compound, symmetry, case, theory, calculated band gap [eV], observed
ordered Hg0.4Zn0.6S0.2Se0.8, R3m, keeping the Cd2Zn3SSe4 lattice, optB86b-vdW, 0.00, -
InNi6V, P4/mmm, -, BEEF-vdW, 0.00, -
Si2I, R-3m, -, rev-vdW-DF2, 0.45, -
NbAs, I4_1md, "(110)-plane biaxial strain: +2%, cell clamped out of plane", HSE06, 0.00, "unstrained NbAs (I41md): band gap 0 eV (metallic, no gap)"
GeS2, Fdd2, uniaxially strained by +1.6% along [010], HSE12s, 3.73, unstrained GeS2 (phase not stated): band gap 3.4 eV
kesterite ZnAg2SiS4, -, keeping the Ag2ZnGeS4 lattice, PBEsol, 1.44, "unstrained ZnAg2SiS4 (monoclinic, Pc): band gap 3.28 eV (direct)"
Y2SiAlC, P4/mmm, -, HSE06, 0.00, -
BiOsNb, F-43m, -, PBEsol, 0.28, -